Compound, Symmetry, System, Method, Remark, Theoretical bandgap energy [eV], measured
MgTaCo4Ga2, P4/mmm, +2.25% uniaxial strain along [110], DFT (PBEsol), -, 0.0, -
orthorhombic Cu2SnTe3, #44, -, HSE12s, doubtful, 0.3, -
scheelite-type LuVO4, #88, +3% [110] uniaxial strain, DFT-LDA, -, 2.4, unstrained LuVO4 (I41/amd): band gap 3.76 eV (optical absorption)
Ca4PdCuZn2, P-6m2, -, HSE06+D3(BJ), -, 0.0, -
orthorhombic BaCa2Zn11, #71, strained +2.25% in shear between [001] and [100], HISS, -, 0.0, -
orthorhombic W2Ru5Ni, #38, (001) plane strained biaxially by -2%, HSEsol, -, 0.0, -
tetragonal Pb6CdS7, #139, -, AM05, -, 0.7, -
FeNi5, P4/mmm, +2% biaxial strain in the (001) plane, EV93, -, 0.0, -
tetragonal Sc2GaAl2N5, #119, -, r2SCAN meta-GGA, -, 2.5, -
triclinic MgLiCuSnSTe3, #1, -, evGW@r2SCAN, -, 1.5, -
orthorhombic Li2Si3O7, #57, -, HSE06 hybrid DFT, -, 7.2, -
tetragonal TaNi6Sb, #123, -, r2SCAN meta-GGA, -, 0.0, -